Simulation summary

r2SCAN meta-GGA gives AgSrBa2 [#63] a saturation magnetization of 0.026 T and a spin polarization at E_F of 25 %.
r2SCAN meta-GGA predicts that L12 PdCo3 has a saturation magnetization of 1.48 T and a spin polarization at E_F of -62 %.
r2SCAN meta-GGA gives Cu2Pd6Ni [#69] a saturation magnetization of 0.19 T and a spin polarization at E_F of -30 %.
r2SCAN meta-GGA predicts that Zn7Mn3 [#12] has a saturation magnetization of 0.88 T and a spin polarization at E_F of -36 %.
r2SCAN+rVV10 gives Sn2PaBr8 [#12] a saturation magnetization of 0.030 T.
r2SCAN meta-GGA gives GaZnNiMn [#216] a saturation magnetization of 0.91 T and a spin polarization at E_F of -23 %.
As measured, Rh6FeB3 (alloy, P63mc) has a saturation moment per atom of 0.36 μB (magnetisation measurement). r2SCAN meta-GGA gives Rh6FeB3 [#8] a saturation magnetization of 0.50 T and a spin polarization at E_F of -28 %.
r2SCAN meta-GGA gives CuNi3 [#194] a saturation magnetization of 0.47 T and a spin polarization at E_F of -59 %.
r2SCAN meta-GGA gives MoPd12Au3 [P4/mmm] a saturation magnetization of 0.020 T and a spin polarization at E_F of -21 %.
r2SCAN+U gives Am3Cr4AcO12 [#6] a saturation magnetization of 0.90 T.
r2SCAN meta-GGA gives RhRuMnZr [#216] a saturation magnetization of 0.82 T and a spin polarization at E_F of 70 %.
r2SCAN meta-GGA predicts that Ga3Sc5Y [#193] has a saturation magnetization of 0.16 T and a spin polarization at E_F of 71 %.
r2SCAN+U+rVV10 predicts that CsMn2Br6 [C2/m] has a saturation magnetization of 0.33 T.
r2SCAN meta-GGA gives Ni9VTi2 [#123] a saturation magnetization of 0.11 T and a spin polarization at E_F of 83 %.
r2SCAN+U+rVV10 predicts that CrTlNa2Cl8 [#10] has a saturation magnetization of 0.12 T.
r2SCAN meta-GGA predicts that RuCo3Sc2 [#166] has a saturation magnetization of 0.60 T and a spin polarization at E_F of -54 %.
r2SCAN meta-GGA gives UPaLi2N4 [#119] a saturation magnetization of 0.11 T.
r2SCAN meta-GGA gives AlFeZr [#74] a saturation magnetization of 0.34 T and a spin polarization at E_F of 1 %.
r2SCAN meta-GGA predicts that AlNi14Co [#38] has a saturation magnetization of 0.73 T and a spin polarization at E_F of -67 %.
r2SCAN meta-GGA predicts that Au7Mn [#139] has a saturation magnetization of 0.38 T and a spin polarization at E_F of 1 %.
r2SCAN meta-GGA predicts that NpY6O12 [#148] has a saturation magnetization of 0.044 T.
r2SCAN meta-GGA gives ZnCrTa [#166] a saturation magnetization of 0.12 T and a spin polarization at E_F of -25 %.
In experiments on Co0.5Mn0.5B (alloy, Pnma), the saturation moment per atom is 0.4245 μB (VSM). r2SCAN meta-GGA predicts that CoMnB2 [#26] has a saturation magnetization of 0.84 T and a spin polarization at E_F of -49 %.
r2SCAN meta-GGA gives PtY2Ca [#63] a saturation magnetization of 0.11 T and a spin polarization at E_F of -1 %.
r2SCAN+rVV10 gives Cr2GeVTe6 [#146] a saturation magnetization of 0.33 T and a spin polarization at E_F of 57 %.
r2SCAN meta-GGA gives Ta2CaF11 [#72] a saturation magnetization of 0.059 T and a spin polarization at E_F of 100 %.
r2SCAN meta-GGA predicts that C15 Zn2Hf [#227] has a saturation magnetization of 0.25 T and a spin polarization at E_F of -5 %.
r2SCAN meta-GGA predicts that CuPd8V2 [#12] has a saturation magnetization of 0.26 T and a spin polarization at E_F of 39 %.
r2SCAN+U gives V4O7F5 [#5] a saturation magnetization of 0.061 T and a spin polarization at E_F of 100 %.
r2SCAN meta-GGA gives Ir4NiY2Ge3 [#115] a saturation magnetization of 0.025 T and a spin polarization at E_F of 5 %.
r2SCAN meta-GGA predicts that CoCe2Ge [#11] has a saturation magnetization of 0.15 T and a spin polarization at E_F of 58 %.
r2SCAN meta-GGA gives Nb3CaBa4O12 [#229] a saturation magnetization of 0.037 T and a spin polarization at E_F of 67 %.